Calculated properties

GGA-PBEsol predicts that a (101) film of Fe2Co4CGe2 (about 12 Å thick ({111} on the underlying cubic axes), with Rh for the outermost Co) has a net spin moment of 0.4 μ_B/atom.
HISS predicts that a chalcopyrite CuBSe2(110) slab in I-42d, tetragonal (3.7 Å film) has an EA of 3.4 eV.
HSE gives the (311) surface plane of gray tin (elemental tin) (7.9 Å film, hydrogen-capped) a theoretical VBM–CBM gap of 1.6 eV. Measurements on bulk Sn (α, Fd-3m) find a band gap of 0.0 eV (0 K).
r²SCAN gives In5AlN5As in P3m1 an a of 3.562 angstrom and a unit cell dimension c of 17.88 angstrom.
vdW-DF3-opt1 gives the (010) surface of TaW2Mo in Imm2 (9.0 Å film) a work function of 4.9 eV.
r²SCAN gives a neutral native arsenic interstitial (As(i)) in LaY3As4 in Cmmm, orthorhombic (48-atom cell, from the pure elements) a formation energy E_f of 2.8 eV.
PET-MAD-S 1.6+D3(BJ) (machine-learned potential) gives a neutral zirconium monovacancy (V(Zr)) (next to 3 S and 3 Se) in Zr2Sn3S5Se5 in P3m1, trigonal (45-atom cell, from the pure elements) a formation energy E_f of 7.0 eV.
HSE12s gives RhCoNi2Ag2 in P1, triclinic a N(E) within ~0.4 eV of EF of 0.277 states/eV per atom and a spin polarisation near the Fermi level of -14.19 %.
GGA-PBEsol gives K2Sn4Se5S3 in P1, triclinic a CBM effective mass of 0.62 m₀.
r²SCAN+D3(BJ) predicts that sulfur-site germanium (Ge(S)) in chalcopyrite copper aluminium disulphide (1 in 16) has a theoretical largest eigenvalue gap in the neighborhood of the Fermi level of 1.228 eV and a theoretical E_gap (HOMO-LUMO) of 0.000 eV. In the lab, undoped CuAlS2 (I-42d) shows a band gap of 3.45 eV.
GGA-PBEsol predicts that Sc substituting for Ti in Zr3TiWSi3 in P-6c2 (1 in 4) has an energy of substitution of 0.4 eV.
PET-MAD-S 1.6+D3(BJ) (machine-learned potential) gives distorted perovskite calcium hafnium sulfide a volume of 22 A^3/atom.
r²SCAN predicts that a neutral As vacancy (site 4 of 7) in Ga5Al3As7Sb in Pm (32-atom cell) has an average nearest-neighbor outward relaxation at the defect site of -0.113 angstrom and a max. displacement of host atoms of 0.580 angstrom.
ωB97X predicts that rock-salt MgSe in Fm-3m has a strong optical absorption onset E_onset at 10 μm⁻¹ of 8.674 eV, a power reflection coefficient at 589 nm of 11.16 %, a RI at 589 nm of 2.003, an imaginary part of the refractive index at 589 nm of 0.000, a RI at 193 nm of 2.311 and an imaginary part of the refractive index at 193 nm of 0.000. Experimentally, it has a refractive index of 2.44 (rock salt, at 589 nm).
MS-B86bl predicts that PdNi4Cu4 in I4/mmm, tetragonal has a N(E) within ~0.2 eV of EF of 0.690 states/eV per atom, a spin polarisation near the Fermi level of -47.48 % and a maximum site-projected spin moment of 0.525 Bohr magnetons.
GGA-PBEsol gives a VCr4Al(101) slab in P4/mmm, tetragonal (10.9 Å film) a surface energy σ of 3.1 J m⁻².
HSE predicts that W3IrPtAl3 in P3 has a volume of 15 A^3/atom.
HSE predicts that a neutral oxygen monovacancy (V(O)) (4-fold site) in diplutonium trioxide in P-3m1, trigonal (30-atom cell) has a net spin magnetic moment per cell of 62 Bohr magnetons and a maximum site-projected spin moment of 4.428 Bohr magnetons.
SevenNet-l3i5 (machine-learned potential) predicts that MnW3Fe2B4 in Amm2, orthorhombic has a compression modulus of 316 GPa.
r²SCAN predicts that KFeTi2O6 in C2/c (remark: not the ground state) has an a of 9.244 angstrom, a lattice constant b of 11.53 angstrom and a unit cell dimension c of 6.217 angstrom.
r²SCAN predicts that manganese-site copper (Cu(Mn)) in Hf2MnRh in P4/mmm, tetragonal (1 in 8) has an energy of substitution of 0.4 eV.
MACE-MPA-0 (machine-learned potential) gives cobalt-site copper (Cu(Co)) in rubidium cobalt trichloride in P63/mmc, hexagonal (1 in 6) an energy of substitution of 0.3 eV.
r²SCAN gives Lu4Co2Sn5 in C2/m, monoclinic a Lu–neighbour distance averaged over the 10 closest atoms of 3.168 angstrom.
HSE predicts that a Ba2MgF6(100) slab in I4/mmm, tetragonal (6.0 Å film) has a mean nearest-neighbor separation of 2.195 angstrom, a slab thickness between the outermost nuclei of 5.937 angstrom and a shortest interatomic contact of 1.906 angstrom.
r²SCAN predicts that FeCo2Ga in Fm-3m has an a of 5.668 angstrom, a ρ of 8.879 g/cm^3, a mean nearest-neighbor separation of 2.454 angstrom and a Ga–neighbour distance averaged over the 8 closest atoms of 2.454 angstrom. Experimentally, it has a = 5.737 Å.
sX-LDA predicts that a K2Mg2Si2O7(10-10) slab in P-31m, trigonal (13.2 Å film) has a valence band maximum below the vacuum level of 5.3 eV.
mBEEF predicts that a Sc2HfP2(101) slab in P4/mbm, tetragonal (12.7 Å film) has a N(E) within ~0.2 eV of EF of 0.772 states/eV per atom.
WC gives Au2SnBi2 in P21/m, monoclinic a N(E) within ~0.2 eV of EF of 0.391 states/eV per atom.
GGA-PBEsol predicts that cobalt-site iridium (Ir(Co)) in HfFeCoGa in F-43m, cubic (1 in 8) has a N(E) within ~0.4 eV of EF of 0.459 states/eV per atom.
r²SCAN predicts that a MoMn2B4(100) slab in Immm, orthorhombic (7.5 Å film) has a work function of 4.9 eV.
r²SCAN gives neutral antisite zinc on the platinum sublattice (Zn(Pt)) (site 1 of 3) in Sr2Pt4Zn3Al in P-4m2, tetragonal (40-atom cell) a N(E) within ~0.4 eV of EF of 0.367 states/eV per atom.
HISS predicts that a ZrRh5Al4(110) slab in P4/mmm, tetragonal (8.4 Å film) has a N(E) within ~0.2 eV of EF of 0.396 states/eV per atom.